DFT results

| crystal | symmetry | case | method | remark | result | observed |
|---|---|---|---|---|---|---|
| TaRhGe | F-43m | - | DFT (LDA) | - | CBM effective mass 0.23 m₀ | - |
| MgAl2GeN4 | #121 | +1.5% biaxial strain in the (100) plane | DFT-PBEsol | - | strain-induced change in total energy 3.675 meV per atom; mean in-plane stress σ∥ (positive = tensile) 3.501 GPa | - |
| Ti4N3 | Cmmm | -2.25% uniaxial strain along [010], other dimensions held | HSEsol | - | calculated VBM–CBM gap 0.00 eV | - |
| ZrCu2Ni2Ga | Imm2 | -0.5% biaxial strain in the (001) plane | r²SCAN+SOC | - | density of states N(E) averaged over approximately EF ± 0.2 eV 0.692 states/eV per atom | - |
| Hg4Zn3Se2Te5 | #160 | +2.4% biaxial strain in the (11-20) plane, other dimensions held | PET-OMAD-S (machine-learned potential) | - | lowest optical phonon frequency at Γ (imaginary shown as negative) 15.44 cm^-1 | - |
| TaMoCoPt | #47 | - | DFT-HSE06 | - | bulk modulus 274 GPa | - |
| Ti3Mo3C4N2 | #99 | - | PET-OMAD-S (machine-learned potential) | without LO-TO splitting | top zone-centre optical mode 683 cm^-1 | - |
| Co2AgAl | #156 | +2% uniaxial strain along [1-100] | r²SCAN+rVV10 | - | density of states N(E) averaged over approximately EF ± 0.2 eV 0.444 states/eV per atom; ⟨vF⟩ 4.189 10⁵ m/s; spin polarization near the Fermi level -37.70 %; maximum spin magnetic moment on a single atom 2.093 μ_B | - |
| RbIO3 | Pmn21 | - | evGW0@r²SCAN | - | calculated lowest direct bandgap 4.123 eV; median optical transition energy 8.927 eV | RbIO3 (R3m): optical gap 4.0 eV (at an unstated temperature) |
| Sc3S4 | #139 | +1.6% biaxial strain in the (100) plane, other dimensions held | DFT-HSE06 | - | density of states N(E) averaged over approximately EF ± 0.2 eV 0.228 states/eV per atom; strain-induced change in total energy 7.053 meV per atom; mean in-plane stress σ∥ (positive = tensile) 3.418 GPa | - |
| CrNi4 | I4/m | - | WC | - | density of states N(E) averaged over approximately EF ± 0.4 eV 1.349 states/eV per atom | - |
| WRu3 | #221 | - | HSE03 | - | cell volume per atom 13.9 Å³/atom | - |
| HfV2O4 | #141 | - | HSE03 | - | calculated lowest direct bandgap 3.187 eV; maximum spin magnetic moment on a single atom 2.241 μ_B | - |
| Sc3InAlN5 | Imm2 | - | DFT (LDA) | doubtful: it includes the strain energy of another functional's geometry | formation energy -1.62 eV atom⁻¹ | - |
| K2InBiI5Br | #1 | - | DFT-PBEsol | - | longitudinal acoustic velocity (polycrystalline average) 2.140 km s⁻¹; speed of sound (shear waves, polycrystal) 0.998 km s⁻¹; elastic Debye temperature θD 94.87 K | - |
| NbW5Ta2 | #139 | on the lattice of NbW5Mo2 | r²SCAN+SOC | - | calculated VBM–CBM gap 0.00 eV | - |
| La2AgZn3 | #8 | - | DFT-HSE06 | - | formation energy -0.36 eV atom⁻¹ | - |
| InAgAs2 | #10 | - | DFT-r2SCAN | - | cell volume per atom 22.8 Å³/atom | - |
| orthorhombic NiGe | - | -1% uniaxial strain along [001] | PET-OMAD-S (machine-learned potential) | - | cell volume per atom 13.1 Å³/atom | unstrained NiGe (Pnma): volume 13.40 Å³/atom (diffraction) |
| PbSe2 | #140 | - | DFT-HSE06 | - | calculated lowest direct bandgap 0.811 eV | - |
| ScN | #187 | - | PET-OMat-S (machine-learned potential) | without LO-TO splitting | top zone-centre optical mode 295 cm^-1 | ScN (Fm-3m): highest zone-centre phonon 340.7 cm⁻¹ (film, spectroscopic ellipsometry) |
| GeSi3 | #187 | - | GFN1-xTB (tight binding) | - | cell volume per atom 22.6 Å³/atom | - |
| PtRh | #166 | - | DFT-PBEsol | - | cell volume per atom 14.3 Å³/atom | - |
| CsKPdH2 | #160 | - | DFT-r2SCAN | - | formation energy -0.28 eV atom⁻¹ | - |
| BaCoIrO6 | #149 | - | DFT (LDA) | - | bulk modulus 109 GPa | - |
| Ba2Zn2AsSbF2 | #99 | - | DFT (LDA) | - | formation energy -1.92 eV atom⁻¹ | - |
| HfNbRuN3 | P312 | - | r²SCAN+rVV10 | - | formation energy -0.91 eV atom⁻¹ | - |
| NaLi2Zr3Rh3Sn3 | #44 | at 6 GPa | r²SCAN+rVV10+SOC | - | cell volume per atom 16.3 Å³/atom | - |
| Ge2N2O | Cmc21 | -2% uniaxial strain along [010] | DFT-PBEsol | - | lowest optical phonon frequency at Γ (imaginary shown as negative) 135.4 cm^-1; direction-averaged optical dielectric constant 4.181; direction-averaged n(0) 2.045 | Ge2N2O (phase not stated): refractive index 1.8 (film, GeO2 layer nitrided by long ammonia anneal) |
| Zr2N2S | #164 | -1.6% uniaxial strain along [0001] | DFT-PBEsol | - | strain-induced change in total energy 2.480 meV per atom; uniaxial stress (tension positive) -3.429 GPa | - |
| In2GaAlP4 | #82 | - | DFT-PBEsol | - | calculated VBM–CBM gap 1.43 eV | Al0.25Ga0.25In0.5P (alloy, F-43m): band gap 2.25 eV (disordered alloy, at direct-indirect crossover composition) |
| Zr3S2Se4 | #156 | on the lattice of Ti3S2Se4 | r²SCAN+D3(BJ) | - | calculated VBM–CBM gap 0.00 eV | - |